Simulation summary

Compound & Space group & System & Functional & Remark & Result & measured \\
\hline
AgCd2InS4 & Cm & - & an optimally tuned hybrid with spin-orbit coupling & - & computed band gap 1.62 eV & - \\
chalcopyrite copper gallium ditelluride & - & neutral vacancy on the Cu sublattice & r2SCAN & - & vacancy-induced change in total magnetic moment 0.00 μ_B & - \\
Fe3Pt4Al & P4/mmm & - & r2SCAN & - & V/N 14.0 Å3/atom & - \\
CdDyRbSe$_3$ & Cmcm, No. 63 & - & a fit to the RPA's screening (on r²SCAN's bands) & - & screening parameter μ 1.20 Å⁻¹ & - \\
NaP$_2$S$_6$Sb & P2$_1$, No. 4 & - & r²SCAN+rVV10 & - & G-modulus 12 GPa; Young's modulus of elasticity 31 GPa & - \\
monoclinic bismuth chromite & - & - & r²SCAN+rVV10 & - & V/N 11.7 Å3/atom & volume = 11.77 Å³/atom (80 K, diffraction) \\
(021) GeTe$_3$ surface & Pmm2, No. 25 & - & r²SCAN+rVV10 & - & specific surface energy 0.22 J/m^2 & - \\
AgPd$_{14}$Sn & P4/mmm, No. 123 & - & r2SCAN & - & V/N 15.3 Å3/atom & - \\
(0001) GaHSnSr surface & P3m1, No. 156 & - & r²SCAN+rVV10 & may be polar & specific surface energy 0.84 J/m^2 & - \\
BeCd$_3$Se$_4$ & P$\bar{4}$3m, No. 215 & P at an interstitial site & r²SCAN+rVV10 & - & P binding energy (one added atom) -2.59 eV; change in cell volume induced by one extra phosphorus atom 23.2 Å^3; net cell magnetic moment change ΔM for one added P atom 1 μ_B & - \\
Cu$_{16}$Fe$_8$GeSe$_{32}$Si$_7$ & C2, No. 5 & - & r2SCAN & - & computed band gap 0.75 eV & - \\
CdHgTe$_2$ & P$\bar{4}$m2, No. 115 & - & PBEsol & - & crystal density 6.87 g/cm^3; energy relative to competing phases 4 meV atom⁻¹; N(E$_F$) 0.00 per eV per atom & - \\
Rh$_3$Ti$_4$ & R$\bar{3}$, No. 148 & - & r2SCAN & - & bulk modulus B$_0$ 190 GPa & - \\
Pt32N & P-43m & no spin & r2SCAN & - & V/N 15.2 Å3/atom & - \\
Mg$_3$Pt$_5$ & Cmmm, No. 65 & - & r²SCAN+rVV10 & - & G-modulus 77 GPa; Young's modulus of elasticity 202 GPa & - \\
GdSbZr & I4/mmm, No. 139 & - & r2SCAN & - & V/N 25.9 Å3/atom & - \\
C$_3$GaSi$_{28}$ & I$\bar{4}$3m, No. 217 & - & B3LYP & - & formation energy from the elements 0.18 eV atom⁻¹ & - \\
BrSY & Pmmn, No. 59 & - & r2SCAN & - & ε$_∞$ (r2SCAN) 4.34 & - \\
(11$\bar{1}$) Ca$_2$GePt$_2$ surface & C2/c, No. 15 & - & r2SCAN & - & specific surface energy 0.94 J/m^2 & - \\
Mn3CoRu2As3 & Amm2 & - & r2SCAN & - & crystal density 8.46 g/cm^3; energy relative to competing phases 30 meV atom⁻¹; atomization energy per atom 4.30 eV atom⁻¹; N(E$_F$) 0.38 per eV per atom & - \\
Co$_6$Fe$_5$Mn & Immm, No. 71 & - & r2SCAN & - & formation energy from the elements -0.23 eV atom⁻¹ & - \\
CoHfP & Pnma, No. 62 & - & r2SCAN & - & G-modulus 131 GPa; Young's modulus of elasticity 329 GPa & - \\
cupric molybdate-III & - & - & r2SCAN & - & crystal elongation from the Wulff construction 1.47; Wulff shape flatness 1.53; area fraction of the dominant facet family in the Wulff shape 32 %; surface energy weighted by Wulff facet area fractions 0.48 J/m^2; ΔE$_f$ (5 nm particle) -1.602 eV atom⁻¹; particle sphericity from the Wulff construction 0.81 & - \\
VMoO5 & P4/n & (001) surface & r²SCAN+U+rVV10 & - & H adsorption energy at an anion site -0.44 eV & - \\